| Crystal | Symmetry | Theory | V/N [Å³ per atom] | expt. |
|---|---|---|---|---|
| WMo2O6 | P21/c | r2SCANh | 11 | - |
| Ca2NdTaO6 | Pc | HSE06 | 13 | - |
| Al<sub>2</sub>MgTe<sub>4</sub> | I-4, no. 82 | r²SCAN | 33 | - |
| Pb<sub>3</sub>CdZr<sub>5</sub> | P6<sub>3</sub>/mcm, no. 193 | r²SCAN | 23 | - |
| LiIrF6 | R-3 | r²SCAN | 12 | volume = 12.60 Å³/atom (diffraction) |
| VLi<sub>2</sub>F<sub>6</sub> | P4<sub>2</sub>/mnm, no. 136 | r2SCAN+U | 10 | - |
| ordered TiSn<sub>0.5</sub>Si<sub>1.5</sub> | C222<sub>1</sub>, no. 20 | r²SCAN | 16 | - |
| Sc<sub>5</sub>Ge<sub>2</sub> | C2/c, no. 15 | r²SCAN | 22 | - |
| MnAg<sub>2</sub>SiSe<sub>4</sub> | Pc, no. 7 | r²SCAN | 25 | - |
| Hf<sub>4</sub>SiN<sub>3</sub> | P6<sub>3</sub>/mmc, no. 194 | r²SCAN | 13 | - |
| ZnMg<sub>2</sub>O<sub>3</sub> | Cmc2<sub>1</sub>, no. 36 | r²SCAN | 12 | - |
| ZrVF6 | Fm-3m | r²SCAN | 17 | volume = 16.74 Å³/atom (diffraction) |